DFT results

compound & space group & case & method & remark & result & experiment \\
\hline
MgGePSb & R3m, no. 160 & - & vdW-DF-cx & - & density of states within about 0.2 eV of the Fermi level 0.575 states/eV per atom & - \\
CsCl-type CaTl & Pm-3m, no. 221 & +1.12% shear deformation between [001] and [110] & GGA-PBE & - & density of states within about 0.2 eV of the Fermi level 0.520 states/eV per atom; mean Fermi velocity 8.949 10⁵ m/s; energy relative to the unstrained cell 0.342 meV/atom; shear stress 0.322 GPa & - \\
CaCu$_{2}$Si$_{2}$ & I4/mmm, no. 139 & 2 GPa & LDA & - & density of states within about 0.2 eV of the Fermi level 0.294 states/eV per atom & - \\
titanium nitride (TiN) & - & in the unit cell of HfN & GGA-PBEsol & - & density of states within about 0.2 eV of the Fermi level 0.541 states/eV per atom; mean Fermi velocity 5.833 10⁵ m/s; shear modulus (Hill average) 103.6 GPa; Young's modulus (Hill average) 237.1 GPa; elastic constant C11 204.3 GPa; elastic constant C12 64.48 GPa & unstrained TiN (Fm-3m): shear modulus 176.2 GPa, Young's modulus 340 GPa; unstrained TiN (cubic, Fm-3m): C11 631 GPa, C12 171 GPa \\
Ba$_{2}$NbSnO$_{6}$ & P4/mmm, no. 123 & -2.25% (001) biaxial strain, out-of-plane dimension fixed & GGA-PBEsol & - & density of states within about 0.2 eV of the Fermi level 0.309 states/eV per atom; energy relative to the unstrained cell 12.44 meV/atom; mean in-plane stress, positive in tension -6.422 GPa & - \\
AuAlSSe & Pmn21 & - & GGA-PBEsol & - & density of states within about 0.2 eV of the Fermi level 0.193 states/eV per atom & - \\
C15 EuAl$_{2}$ & - & - & r²SCAN & doubtful & density of states within about 0.2 eV of the Fermi level 1.112 states/eV per atom; spin polarisation near the Fermi level 62.93 % & - \\
HfTaAlC & P-3m1, no. 164 & +1.2% uniaxial strain parallel to [0001] & GGA-PBEsol & - & density of states within about 0.2 eV of the Fermi level 0.318 states/eV per atom & - \\
NiFe & P4mm & started as P4mm & GGA-PBEsol & - & density of states within about 0.2 eV of the Fermi level 0.785 states/eV per atom; spin polarisation near the Fermi level -46.31 %; largest spin moment on one atom 2.674 μB & NiFe (alloy, Fm-3m): ordered moment 2.6 μB (for Fe, neutron diffuse scattering) \\
MnP-type platinum monogermanide & - & +6.75% shear deformation between [001] and [010] & MS2 & - & density of states within about 0.2 eV of the Fermi level 0.268 states/eV per atom & - \\
copper(I) sulfide (Cu$_{2}$S) & F-43m, no. 216 & in the unit cell of Cu$_{2}$Se & GGA-PBEsol & doubtful & density of states within about 0.2 eV of the Fermi level 0.088 states/eV per atom & - \\
WC-type niobium nitride & - & in the unit cell of WN & GGA-PBE & - & density of states within about 0.2 eV of the Fermi level 0.095 states/eV per atom; shear modulus (Hill average) 247.1 GPa; Young's modulus (Hill average) 611.3 GPa; elastic constant C11 698.6 GPa; elastic constant C12 269.2 GPa; elastic constant C13 182.2 GPa & unstrained NbN (hexagonal epsilon-NbN, P63/mmc): shear modulus 200.5 GPa (ceramic, 300 K, ultrasonic interferometry); unstrained NbN (hexagonal): Young's modulus 480 GPa \\
blue gold (AuIn$_{2}$) & - & - & PW91+SOC & - & density of states within about 0.2 eV of the Fermi level 0.343 states/eV per atom & - \\
FePd3 & Pmmm & - & WC & - & density of states within about 0.2 eV of the Fermi level 0.713 states/eV per atom; mean Fermi velocity 3.931 10⁵ m/s; spin polarisation near the Fermi level -48.26 %; largest spin moment on one atom 3.246 μB & FePd3 (Cu3Au type, Pm-3m): ordered moment 3.1 μB (for Fe, atomically ordered, neutron diffraction) \\
C11b NbSi2 & I4/mmm & - & rSCAN & - & density of states within about 0.2 eV of the Fermi level 0.289 states/eV per atom; mean Fermi velocity 7.207 10⁵ m/s & - \\
TiMoN$_{2}$ & Pmm2, no. 25 & (100) biaxial strain, ε = +2% & GGA-PBEsol & doubtful & density of states within about 0.2 eV of the Fermi level 0.102 states/eV per atom & - \\